r2SCAN+D3(BJ)-ATM predicts that In2Al3PAs4 (space group I-4m2) has a mean electronic relative permittivity of 9.259 and a long-wavelength refractive index (mean over directions) of 3.043.

r2SCAN meta-GGA predicts that Ba2Sr2Ti2Te7Se (space group P1) (at 4 GPa) (remark: doubtful: it relaxed to a cell whose proportions differ from the given one's by over 8%) has a calculated smallest direct gap of 1.121 eV.

r2SCAN meta-GGA gives B2 TiRu (space group Pm-3m) a density of states within about 0.4 eV of the Fermi level of 0.249 states/eV per atom, a shear modulus (Hill average) of 119.4 GPa, a Young's modulus (Hill average) of 305.2 GPa, an elastic constant C11 of 454.4 GPa, an elastic constant C12 of 117.5 GPa and an elastic constant C44 of 94.51 GPa.

As measured, TaCr2 (P63/mmc) has a volume of 14.11 Å³/atom (diffraction). r2SCAN+SOC predicts that TaCr2 (space group Fd-3m) has a volume of 13.6 Å³ per atom.

r2SCAN meta-GGA gives LuMoO4Cl (space group P-1) a lowest optical phonon at the zone centre (negative if imaginary) of 62.76 cm⁻¹, a mean electronic relative permittivity of 3.608 and a long-wavelength refractive index (mean over directions) of 1.900.

OFR2 predicts that Y3N (space group R-3c) has a calculated band gap of 0.00 eV.

r2SCAN-L predicts that TaVGa (space group Imma) (+0.5% biaxial strain in the (100) plane) has a calculated band gap of 0.00 eV.

HSE06 hybrid DFT gives Cu2SnTe3 (space group Imm2) (remark: doubtful) a calculated smallest direct gap of 0.255 eV.

DFT-LDA gives HgSnBiSb (space group I2_12_12_1) a volume of 34.7 Å³ per atom.

PET-OMat-S (machine-learned potential) gives Hg5S2SeTe2 (space group R3m) a lowest optical phonon at the zone centre (negative if imaginary) of 17.59 cm⁻¹.

Stillinger-Weber (force field) gives CdHgSTe (space group Pmm2) (remark: without LO-TO splitting) a top optical phonon of 367 cm⁻¹.

DFT (PBEsol) gives HfPb2GeO8 (space group Cmm2) an elastic Debye temperature of 421.2 K.

rigid-ion Morse (force field) gives Zn2TiGeO6 (space group R3) (remark: without LO-TO splitting) a top optical phonon of 854 cm⁻¹.

evGW0@PBEsol gives ZnAlAsSe (space group R3m) (-0.5% biaxial strain in the (0001) plane) a calculated band gap of 2.55 eV.

DFT (PBEsol) gives Ag5PdSn2 (space group I4/mmm) a volume of 17.6 Å³ per atom.

HSE06 hybrid DFT gives BeHg2ZnTe4 (space group Pmm2) a calculated band gap of 1.21 eV.

WC predicts that ordered LaSn0.25Ge0.75 (space group Cm) (-1% biaxial strain in the (010) plane) has a density of states within about 0.2 eV of the Fermi level of 0.869 states/eV per atom.

TASK predicts that ZrCoBi (space group F-43m) (-1% uniaxial strain along [110]) has a calculated smallest direct gap of 2.053 eV.

In experiments on NiS (R3m), the volume is 14.02 Å³/atom (diffraction). SCAN+rVV10 predicts that NiS (space group Fm-3m) has a volume of 12.9 Å³ per atom.

r2SCAN meta-GGA predicts that Ta2CrIr (space group P4/mmm) (-2.4% biaxial strain in the (001) plane) has a lattice constant a of 3.061 Å, a lattice constant c of 6.437 Å, a density of 16.69 g/cm³, a mean distance to the nearest neighbour of 2.661 Å, a shortest distance from Ta to its first shell of neighbours of 2.623 Å and a longest distance from Ta to its first shell of neighbours of 3.474 Å.

r2SCAN meta-GGA gives ordered Sc0.5Al0.5N (space group P4/nmm) (remark: without LO-TO splitting) a top optical phonon of 805 cm⁻¹.

HSE06+D3(BJ) predicts that SnZnSe2 (space group R3m) has a calculated band gap of 0.84 eV.

As measured, CuSeO3 (monoclinic, P21/c) at ambient pressure has an ordered moment of 0.46 μB (for Cu, 1.5 K, neutron diffraction). rVV10 gives CuSeO3 (space group P-1) (at 8 GPa) (remark: not the ground state) a largest spin moment on one atom of 0.588 μB.

MACE-MPA-0 (machine-learned potential) predicts that NaLi2Nb3O6 (space group Cm) has an energy of formation of -2.30 eV per atom.